First-principles data

- trigonal LiCaGaF6 (space group P312, trigonal): r²SCAN+D3(BJ)-ATM+SOC formation energy -3.46 eV per atom
- orthorhombic In4Al2P5As (space group Pmm2, orthorhombic): HSEsol theoretical widest gap near the Fermi level 1.565 eV, theoretical gap between filled and empty levels 1.565 eV
- orthorhombic ordered Cd0.4Zn0.6S0.4Se0.6 (space group Imm2, orthorhombic), (100) surface plane, 6.0 Å thick layer: HISS theoretical smallest direct gap 2.926 eV
- ilmenite-type ZnGeO3 (space group R-3), Si substituting for Zn, 1 in 8: DD-RSH-CAM theoretical widest gap near the Fermi level 3.762 eV, theoretical gap between filled and empty levels 2.373 eV
- cubic Be4CoAl (space group F-43m, cubic), Ir_Co center, site fraction 1/8: LDA (remark: doubtful: it includes the strain energy of another functional's geometry) substitution energy -1.14 eV
- tetragonal ScTi2Al4 (space group I4/mmm, tetragonal), neutral H_i center, 28-atom supercell, referenced to the pure elements: LDA (remark: doubtful: it includes the strain energy of another functional's geometry) formation energy -0.84 eV
- tetragonal K4InBr5 (space group I4/m, tetragonal), (001) surface plane, 9.8 Å thick layer: r2SCAN electron affinity 1.65 eV
- monoclinic ThPbI5Br (space group Cc, monoclinic): r2SCAN mean electronic relative permittivity 4.768, long-wavelength refractive index (mean over directions) 2.184
- Mg4LaY (space group F-43m), Ag substituting for Mg, 1 in 32: MS1 density of states within about 0.4 eV of the Fermi level 0.943 states/eV per atom
- trigonal CoAuCuSn3 (space group P-3m1, trigonal), Fe_Cu center, site fraction 1/6: r2SCAN (remark: doubtful) density of states within about 0.4 eV of the Fermi level 0.497 states/eV per atom, spin polarisation near the Fermi level -2.50 %, net spin moment of the cell 2.952 μB, largest spin moment on one atom 2.611 μB
- monoclinic Zr2N2O (space group C2/m, monoclinic), (100) surface plane, 15.6 Å thick layer: SCAN+rVV10 ionization energy 3.95 eV
- Ti4Co2Al5 (space group P2/m): HSEsol volume 14.8 Å³ per atom
- monoclinic In6GaTe4Se3 (space group Cm, monoclinic), neutral Se_Te center (site 2 of 4), 42-atom supercell, referenced to the pure elements: MS-PBEl (remark: doubtful: it includes the strain energy of another functional's geometry) formation energy -0.15 eV
- tetragonal Y3PdZn2 (space group P4/mmm, tetragonal): MACE-MPA-0 (machine-learned potential) elastic constant C44 35.42 GPa, Poisson's ratio (Hill average) 0.286, longitudinal speed of sound in a polycrystal 4.142 km/s, transverse speed of sound in a polycrystal 2.269 km/s, elastic Debye temperature 266.8 K
- tetragonal RhPt2Zn3 (space group P4/mmm, tetragonal), (101) surface plane, 11.4 Å thick layer: BEEF-vdW density of states within about 0.2 eV of the Fermi level 0.393 states/eV per atom
- Y2RuAgC (space group P4/mmm), S substituting for C, 1 in 6: PBEsol density of states within about 0.4 eV of the Fermi level 0.436 states/eV per atom
- monoclinic ordered PbS0.25Se0.25Te0.5 (space group C2/m, monoclinic): r2SCAN (remark: doubtful) hole mass (harmonic mean over directions) 0.136 m_e
- Rh2O3(II)-type Al2O3, Er_Al center, site fraction 1/16: B1WC (remark: doubtful) theoretical widest gap near the Fermi level 5.497 eV; vs experiment: undoped Al2O3 (R-3c): band gap 8.8 eV
- Ca2SF2 (space group P-3m1), (10-11) surface, 9.0 Å film: PBEsol electron affinity 1.19 eV
- zinc blende BeSe, Pt_Be center, site fraction 1/27: r2SCAN lattice constant a 5.190 Å, mean distance from the doped site to its 4 nearest neighbours 2.449 Å, change in volume per atom 1.291 %
- rhombohedral ordered Cd0.5Hg0.5S0.25Se0.75 (space group R3m, rhombohedral), neutral V_Se center (next to 1 Cd and 3 Hg), supercell size: 32 atoms: HSE06 theoretical widest gap near the Fermi level 0.787 eV, theoretical gap between filled and empty levels 0.787 eV
- tetragonal MgLaCoAl2 (space group P4/mmm, tetragonal), neutral Al_La center, 30-atom supercell, referenced to the pure elements: PBEsol formation energy 2.48 eV
- Ba2Ti2Fe2As4O (space group Fmmm), S substituting for As (next to 4 Ti), 1 in 12: N12 density of states within about 0.4 eV of the Fermi level 0.688 states/eV per atom
- NaTl2CrCl6 (space group P-3m1), (11-20) surface, 13.8 Å film: PBEsol magnetic moment 0.30 μB per atom
- tetragonal MnGa2Se4 (space group I-4, tetragonal), Cr_Mn center, site fraction 1/5: HSE06 substitution energy 0.89 eV
- rhombohedral FeCo3 (space group R-3m, rhombohedral), neutral V_Co center (next to 9 Co and 3 Fe), Fe-rich case, periodic cell with 36 atoms: PBEsol formation energy 2.08 eV
- D022 MoNi3 (space group I4/mmm, tetragonal), neutral V_Ni center (site 1 of 2), Mo-rich case, periodic cell with 36 atoms: r²SCAN+rVV10 formation energy 1.69 eV
- tetragonal Fe3Co4Pt2Ni (space group P4mm, tetragonal), neutral V_Ni center, supercell size: 40 atoms: r2SCAN largest shift of a host atom 0.092 Å
- tetragonal Pt2PdAl (space group P4/mbm, tetragonal), neutral Pd_Al center, 32-atom supercell, referenced to the pure elements: PET-OMat-S (machine-learned potential) formation energy 3.10 eV
- monoclinic Y4SnPTe2 (space group P2/m, monoclinic), neutral Y_Sn center, supercell size: 32 atoms: HSE06 density of states within about 0.4 eV of the Fermi level 0.342 states/eV per atom
- trigonal InCdGaF6 (space group P312, trigonal), neutral F_i center, supercell size: 27 atoms: HSE06 (remark: doubtful) theoretical widest gap near the Fermi level 2.313 eV
- rhombohedral Sr3BiO6 (space group R-3, rhombohedral), Sn_Bi center, site fraction 1/4: vdW-DF-C09 density of states within about 0.4 eV of the Fermi level 1.133 states/eV per atom